Calculated properties

Crystal, Space group, experiment, Functional, Static dielectric constant
ordered BaHf0.375Zr0.625O3, Pm-3m, -, r2SCAN, 46.8
Al2CrV3O12, C2/m, -, "r2SCAN+U, with HSE06's ε∞", 22.3
HfTi2O6, Pbcn, -, HSE06, 42.7
cubic spinel zinc silicate, -, "Zn2SiO4 (willemite, R-3): static permittivity 6.6 (ceramic, millimetre-wave frequency)", r2SCAN, 11.4
Cu3In2AlO6, C2/m, -, r2SCAN, 8.6
Y2Zr3O9, P-1, -, r2SCAN, 38.4
BiTa7O19, P-6c2, -, r2SCANh, 50.5
AgNbO3, R3c, "AgNbO3 (Pbcm): static permittivity 120 (powder, dielectric measurement at 1 MHz)", HSE06, 40.9
CdTiO3, R3c, "CdTiO3 (orthorhombic distorted perovskite, Pnma): static permittivity 250 (298 K)", r2SCANh, 35.6
AgCdTiNbO6, R3, -, HSE06, 42.4
Ca2Zr7O16, P1, -, r2SCAN, 20.4
Li5Al3B2Te10, I-4, -, B3LYP, 7.9
α-quartz silica, -, "static permittivity 4.6 (quartz, at 1 kHz)", r2SCAN, 4.5
yttrium titanium tantalate, P21/c, "YTiTaO6 (Pbcn): static permittivity 22.1 (ceramic, at microwave frequency)", r2SCANh, 20.9
Li2Ti3Pt2AuIn3, I-4m2, -, HSEsol, 27.5
PbLa4Ti4O15, P-3c1, -, r2SCAN, 114.9